Computed values

| crystal | space group | case | expt. | functional | remark | result |
|---|---|---|---|---|---|---|
| LuScCu2O2Te2 | P4mm | - | - | GGA-PBEsol | without LO-TO splitting | highest Γ-point phonon frequency 515 cm⁻¹ |
| W$_{4}$AlGe | I422 | at the lattice parameters of Ta$_{4}$AlGe | - | PET-OMAD-S (machine-learned potential) | without LO-TO splitting | highest Γ-point phonon frequency 415 cm⁻¹ |
| SrBi$_{2}$ZrO$_{6}$ | R$\bar{3}$ | - | - | r²SCAN | - | ρ$_{calc}$ 7.028 g cm⁻³; average nearest-neighbor distance 2.190 Å; lattice parameter a 6.239 Å; c 14.57 Å; average distance from the Sr site to its 6 nearest neighbors 2.501 Å |
| Ru$_{2}$CuAl | P4mm | - | - | r²SCAN | - | phonon resistivity ρ$_{ph}$ perpendicular to c at room temperature 36.75 μΩ-cm; ρ$_{ph}$(300 K) along c 60.00 μΩ-cm; electron-phonon coupling parameter 0.363; electronic mean free path at room temperature 8.239 nm |
| TaNb2Mo3 | P4/mmm | on the lattice of TaW2Mo3 | - | GGA-PBEsol | - | out-of-plane (c-axis) ρλ product 7.079 10⁻¹⁶ Ω m² |
| BeAg2TiS4 | I-42m | - | - | DD-r2SCANH+SOC | - | computed minimum vertical band gap 2.410 eV |
| ZrWN | Imma | - | - | LDA | - | density of states within about 0.2 eV of the Fermi energy 0.423 states/eV per atom |
| CaC$_{2}$N$_{2}$S$_{2}$ | C2/c | - | volume = 17.37 Å³/atom (diffraction) | HSE | - | cell volume per atom 17.7 Å^3/atom |